Calculated properties

formula & space group & system & functional & remark & result & lab value \\
\hline
PbMg3TeSSe2 & Cm, no. 8 & - & HLE17 & doubtful & hole effective mass (harmonic mean over directions) 1.193 mₑ & - \\
Ti6NbMoC4 & R3m, no. 160 & - & SevenNet-l3i5 (machine-learned potential) & - & G_VRH 68.93 GPa; Hill-averaged Young's modulus 180.8 GPa; elastic tensor component C11 254.8 GPa; elastic tensor component C12 122.4 GPa; elastic tensor component C13 103.4 GPa; elastic tensor component C33 268.7 GPa & - \\
TiNiPt5 & P4/mmm, no. 123 & - & optB86b-vdW+SOC & - & DOS within ~0.2 eV of E_F 1.381 states/eV per atom; largest local magnetic moment (spin contribution) 0.139 μB; magnitude of the largest atomic orbital magnetic moment 0.021 μB & - \\
RbICl & Cm, no. 8 & - & HSE06 & - & computed electronic band gap 3.05 eV & - \\
Ni3In & Pm-3m & +2.4% uniaxial strain along [001] & HSE12 & - & total magnetic moment per atom 0.37 μ_B/atom & - \\
InAl2NAs2 & P3m1, no. 156 & -1.5% biaxial strain parallel to (0001) & PBEsol+D3(BJ) & - & E_strain 5.056 meV/atom; mean in-plane stress (negative in compression) -2.769 GPa & - \\
HfZrSn2O8 & C2, no. 5 & - & optB86b-vdW & doubtful: it includes the strain energy of another functional's geometry & formation energy per atom -2.75 eV/atom & - \\
Ba3SrO4 & Pm-3m & - & LDA & - & volume 19.4 Å3/atom & - \\
Nb5Mo & P4/mmm, no. 123 & - & r²SCAN+SOC & - & DOS within ~0.2 eV of E_F 1.138 states/eV per atom & - \\
B2 VRu & Pm-3m & - & LDA & - & DOS within ~0.2 eV of E_F 1.555 states/eV per atom; average v_F 3.135 10⁵ m/s & - \\
cobalt monoboride & Pnma, no. 62 & +1.5% biaxial strain parallel to (010) & BLYP & - & volume 8.2 Å3/atom & unstrained CoB (Pnma): volume 7.86 Å³/atom (diffraction) \\
Ga2Al5As7 & R3m, no. 160 & - & DD-RSH-CAM+SOC & - & computed direct gap E_g,dir 2.111 eV & - \\
BaSrAg2P2 & P-3m1, no. 164 & - & LDA & doubtful: the gap is so narrow that the bands may be crossed or inverted & computed direct gap E_g,dir 0.123 eV & - \\
HfZr2Rh & P4/mmm, no. 123 & - & r²SCAN & - & volume 20.0 Å3/atom & - \\
YSc2Au3 & P4/mmm, no. 123 & - & rev-vdW-DF2 & - & volume 20.4 Å3/atom & - \\
AgTaF6 & R-3m & - & r²SCAN & doubtful & hole effective mass (harmonic mean over directions) 4.253 mₑ & - \\